Q: What does GGA-PBEsol give for RbK2LaBr6 in R3 (+1% biaxial strain parallel to (0001))?
A: The static dielectric constant is 6.

Task: estimate the r²SCAN+D3(BJ) result for CrSiTe<sub>3</sub> in R-3 (+1.6% uniaxial strain along [1-100]).
Answer: lowest optical phonon at the zone centre (negative if imaginary) 79.74 cm⁻¹

Task: estimate the HSE result for Ta<sub>8</sub>Al in I4/mmm (-1% biaxial strain in the (001) plane).
Answer: calculated band gap 0.0 eV

Task: estimate the CAM-B3LYP result for Tl<sub>2</sub>MnSnSe<sub>4</sub> in I-42m (on the lattice of Tl2MnSnTe4) (remark: doubtful: the result may have an error that comes from the set-up or the analysis).
Answer: largest spin moment on one atom 4.632 μB

Experiment gives Cu3N (Pm-3m) a volume of 13.87 Å³/atom (diffraction).
Q: What does GGA-PBEsol give for Cu3N in Pm-3m?
A: The volume is 13 Å³ per atom.

Task: estimate the HSE result for B2NP in I-42d (-3.6% biaxial strain in the (001) plane).
Answer: calculated smallest direct gap 3.873 eV

Q: What does revPBE0 give for XeF2 in I4/mmm?
A: The calculated smallest direct gap is 5.691 eV.

Q: What does HSE give for HfPdNi in I4mm?
A: The density of states within about 0.2 eV of the Fermi level is 0.497 states/eV per atom and the mean Fermi velocity is 4.793 10⁵ m/s.